* 2H-tungsten disulphide (space group P63/mmc), free-standing 2D crystal, 3 monolayers: HSE06@PBE ionisation energy 5.4 eV; vs experiment: WS2 (R3m): ionisation energy 5.74 eV (film, 1 layer)
* rhombohedral hafnium tantalum carbide (HfTaC2) (space group R-3m), neutral vacancy on the Ta sublattice (VTa), pure-element reservoirs, 28-atom supercell: MACE-MPA-0 (machine-learned potential) formation enthalpy 5.8 eV
* trigonal strontium zinc phosphide (SrZn2P2) (space group P-3m1), As substitutional on P (AsP), 1 out of 12: DFT-PBE (remark: doubtful: it includes the strain energy of another functional's geometry) energy of substitution 0.1 eV
* thallium indium sulfide-II, neutral In-on-Tl antisite (InTl), pure-element reservoirs, 28-atom supercell: DFT-PBEsol formation enthalpy 0.3 eV
* Na2Li2TeSe (space group R3m), (11-20) surface, 11.8 Å film: PBEsol+D3(BJ) (remark: doubtful: it includes the strain energy of another functional's geometry) E_surf 0.5 J/m^2
* Tl2SnCl6 (space group I4/mmm): r²SCAN+rVV10 theoretical bandgap energy 2.8 eV
* 2H-tantalum(IV) sulfide (space group P63/mmc), free-standing 2D crystal, 1-layer slab: DFT (LDA) density of states N(E) averaged over approximately EF ± 0.2 eV 0.759 states/eV per atom
* KMgBi intermetallic, (100)-oriented film, around 7 Å in thickness, indices relative to the ordered structure's axes, outermost K exchanged for Hg: PBE+rVV10L density of states N(E) averaged over approximately EF ± 0.2 eV 0.693 states/eV per atom
* Ba3Ti2SnO9 (space group Cmm2), N substituting for O (next to 2 Sn), 11.1% N: DFT-r2SCAN lattice parameter along the a axis 5.709 Å, lattice constant b 17.18 Å, unit-cell parameter c 4.154 Å, average distance from the impurity site to the 2 nearest atoms 2.077 Å, lattice volume change on a per-atom basis 1.537 %
* TaNb4N5 (space group P-6m2): DFT-PBE density of states N(E) averaged over approximately EF ± 0.4 eV 0.113 states/eV per atom
* monoclinic zirconium niobium molybdenum carbide (Zr2NbMoC4) (space group C2/m): DFT-r2SCAN (remark: doubtful: it includes the strain energy of another functional's geometry) E_f -0.7 eV/atom
* cubic SnOS(0 0 1) slab (space group P213), 5.7 Å slab: DFT-PBE theoretical direct gap Eg,dir 0.584 eV
* ZnO (space group P42/mnm), (110) surface, 13.7 Å film: DFT-PBEsol theoretical direct gap Eg,dir 0.989 eV; vs experiment: bulk ZnO (wurtzite, P63mc): band gap 3.37 eV (bulk)
* TaVH (space group Fdd2), (010) surface, 6.8 Å film: DFT-PBE theoretical bandgap energy 0.0 eV
* orthorhombic SnGeS2 (space group Pmc21), free-standing 2D crystal, 2 monolayers: DFT (LDA) cleavage energy 0.6 J/m^2
* orthorhombic zirconium titanium silicide (ZrTi3Si8) (space group Amm2): rev-vdW-DF2 density of states N(E) averaged over approximately EF ± 0.4 eV 0.288 states/eV per atom